Calculated properties

tetragonal RuMg [P4/mmm] | PET-OMAD-S (machine-learned potential) (remark: without LO-TO splitting) | highest optical phonon frequency at Γ 331 cm-1
orthorhombic MgCd2SSe2 [Imm2], -3.6% (001) biaxial strain | DFT-PBE (remark: without LO-TO splitting) | highest optical phonon frequency at Γ 324 cm-1
cubic ordered CdTe0.25S0.75 [P-43m], [111] axis strained uniaxially by +1.6% | PET-MAD-S 1.6+D3(BJ) (machine-learned potential) (remark: without LO-TO splitting) | highest optical phonon frequency at Γ 272 cm-1
Ni2AgCuAl2 [Amm2] | MACE-MPA-0 (machine-learned potential) (remark: without LO-TO splitting) | highest optical phonon frequency at Γ 355 cm-1
scheelite LaNbO4, at a pressure of 9 GPa | PET-MAD-S 1.6 (machine-learned potential) (remark: without LO-TO splitting) | highest optical phonon frequency at Γ 778 cm-1 [experiment: LaNbO4 (monoclinic fergusonite, C2/c) at ambient pressure: highest zone-centre phonon 803.4 cm⁻¹ (powder, 300 K, Raman spectroscopy)]
tetragonal Fe3PtPd4 [P4/mmm] | MACE-MPA-0 (machine-learned potential) (remark: without LO-TO splitting) | highest optical phonon frequency at Γ 214 cm-1
TiN | DFT-PBEsol (remark: without LO-TO splitting) | highest optical phonon frequency at Γ 536 cm-1
cubic perovskite CsCaCl3 [Pm-3m], +3% biaxial strain in the (110) plane, other dimensions held | DFT-PBE (remark: without LO-TO splitting) | highest optical phonon frequency at Γ 207 cm-1
cubic InWO3 [Pm-3m], [001] axis strained uniaxially by -1.5% | DFT-PBEsol (remark: without LO-TO splitting) | highest optical phonon frequency at Γ 550 cm-1
trigonal Cd2PI [P3m1] | DFT (LDA) (remark: without LO-TO splitting) | highest optical phonon frequency at Γ 304 cm-1
tetragonal ordered Si2.5Ge0.5C2 [I-4], -0.5% (001) biaxial strain | DFT-PBE (remark: without LO-TO splitting) | highest optical phonon frequency at Γ 760 cm-1
α-CsPbBr3, applied [001]–[110] shear of +1.8% | CHGNet 0.3.0 (machine-learned potential) (remark: without LO-TO splitting) | highest optical phonon frequency at Γ 96 cm-1